First-principles data

Q: What does GGA-PBEsol give for AlCuNiRu (space group P4mm) (-2% uniaxial strain along [001]) (remark: doubtful)?
A: The mean transverse strain ε_trans is 0.808 %.

Task: estimate the PET-MAD-S 1.6 (machine-learned potential) result for BiZnCa4 (space group P4mm) (remark: without LO-TO splitting).
Answer: maximum zone-center phonon frequency (no LO-TO splitting) 221 cm-1

Task: estimate the GGA-PBE result for Ni3RuSi8 (space group Cmmm).
Answer: V/N 13.8 A^3/atom

Task: estimate the GGA-PBEsol result for Al4Y4Ge3Si (space group Amm2) (+3% biaxial strain in the (001) plane).
Answer: longest center-to-vertex distance in the Ge coordination polyhedron 3.099 angstrom and lattice strain Δd/d_0 of the (001) planes -1.815 %

Q: What does GGA-PBE give for cubic cesium tin iodide (space group Pm-3m)?
A: The V/N is 50.1 A^3/atom.
Measurements on CsSnI3 (Pnma) find a volume of 43.59 Å³/atom (300 K, diffraction).

Task: estimate the PET-OMAD-S (machine-learned potential) result for Zn5S4Se (space group R3m).
Answer: ΔH_f -0.79 eV atom⁻¹

Q: What does GGA-PBE give for TiGeO4 (space group Cmmm)?
A: The V/N is 10.3 A^3/atom.

Q: What does PBE+D3(BJ) give for MoWV2S8 (space group P-6m2) (-1% uniaxial strain along [1-100])?
A: The V/N is 16.8 A^3/atom.

Q: What does GGA-PBE give for Nb2LiKO6 (space group R3m) (remark: doubtful)?
A: The hole conductivity effective mass (directional harmonic mean) is 2.282 mₑ.

Q: What does HSE06@PBE give for SnSiO4 (space group Cmmm)?
A: The calculated band gap is 4.04 eV.

Q: What does PET-OMat-S (machine-learned potential) give for TaW2Nb (space group P4mm)?
A: The incompressibility is 228 GPa.

Task: estimate the PET-MAD-S 1.6 (machine-learned potential) result for InBAsP (space group R3m).
Answer: incompressibility 75 GPa

Task: estimate the r²SCAN result for AlSc2P3 (space group P-6m2).
Answer: ΔH_f -1.09 eV atom⁻¹

Q: What does r²SCAN+D3(BJ) give for CrI2 (chromium(II) iodide) (space group P2_1) (+1.5% biaxial strain in the (010) plane) (remark: doubtful)?
A: The hole conductivity effective mass (directional harmonic mean) is 2.109 mₑ.

Task: estimate the r²SCAN result for a nanosheet of Bi3SbTe6 (+2% uniaxial strain along a shortest lattice vector, other dimensions held).
Answer: average distance from each atom to its closest neighbor 3.066 angstrom, distance between the outermost atomic planes 7.444 angstrom, shortest Te nearest-neighbour distance 2.943 angstrom and longest center-to-vertex distance in the Te coordination polyhedron 3.312 angstrom

Q: What does GGA-PBE give for TaSi7C8 (space group R3m)?
A: The V/N is 11.0 A^3/atom.

Task: estimate the PET-OMat-S (machine-learned potential) result for Ga5PAs4 (space group R3m) (+0.5% biaxial strain in the (0001) plane).
Answer: V/N 23.4 A^3/atom

Q: What does PBE0@PBE give for CdPbSe2 (space group Pmn2_1)?
A: The calculated smallest direct gap is 2.061 eV.

Q: What does GGA-PBE give for Mn6BP (space group C2)?
A: The ΔH_f is -0.31 eV atom⁻¹.

Task: estimate the r²SCAN result for Ba3WO6 (tribarium tungstate) (space group Fm-3m).
Answer: V/N 17.4 A^3/atom

Task: estimate the GGA-PBEsol result for Ta3W2 (space group Fmmm) (-2% uniaxial strain along [100]).
Answer: average DOS within approximately ±0.2 eV of the Fermi level 0.819 states/eV per atom, E(ε) − E(0) 5.692 meV/atom and tension-positive uniaxial stress -5.169 GPa

Q: What does r²SCAN give for SnC (tin carbide) (space group P6_3mc) (+1% biaxial strain in the (0001) plane)?
A: The V/N is 16.4 A^3/atom.

Task: estimate the Stillinger-Weber (force field) result for Cd4S3Se (space group Pmm2) (+0.8% biaxial strain in the (001) plane).
Answer: E(ε) − E(0) 1.126 meV/atom and half-trace of the in-plane stress tensor (compression negative) 0.873 GPa

Q: What does GGA-PBE give for MoTi (space group Cmmm) (-1% biaxial strain in the (001) plane)?
A: The V/N is 15.8 A^3/atom.